DFT results

CaInNO (space group Pca2_1), on the lattice of CaGaNO by HSE12 => computed smallest direct gap 2.979 eV
Ag2HfSSe2 (space group C2/m) by DFT (PBEsol) => computed smallest direct gap 0.606 eV
GeP4S7 (space group P-3m1) by rev-vdW-DF2 => atomic volume 18 A^3/atom
Na2TaNbO6 (space group R3) by MACE-MPA-0 (machine-learned potential) (remark: without LO-TO splitting) => highest Γ-point phonon frequency 906 cm^-1
TaWMoN3 (space group R3), +1.5% uniaxial strain along [0001] by OFR2 => density of states within about 0.4 eV of the Fermi energy 0.435 states/eV per atom
HfNb2MoAs4 (space group Pmm2) by PET-OMAD-S (machine-learned potential) (remark: without LO-TO splitting) => highest Γ-point phonon frequency 275 cm^-1
BaZrN2 (space group R-3m) by DFT (PBEsol) => E_f -1.3 eV atom⁻¹
δ-AuSn (space group P6_3/mmc), +2% biaxial strain in the (0001) plane by AM05 => atomic volume 23 A^3/atom; vs experiment: unstrained AuSn (P63/mmc): volume 22.35 Å³/atom (diffraction)
ZrTi2MoZn2 (space group Cmmm), +1.5% uniaxial strain along [001] by r2SCAN+SOC => atomic volume 17 A^3/atom
TiWN2 (space group P3m1) by LAK => density of states within about 0.2 eV of the Fermi energy 0.574 states/eV per atom
Mn5PtPdNi3 (space group Amm2) by HSE12s => density of states within about 0.2 eV of the Fermi energy 0.171 states/eV per atom, spin polarization ratio near the Fermi energy 31.38 %, maximum local spin moment 4.245 Bohr magnetons
Co3Cu5 (space group P4/mmm) by DFT (r2SCAN) => net magnetization 0.7 μB per atom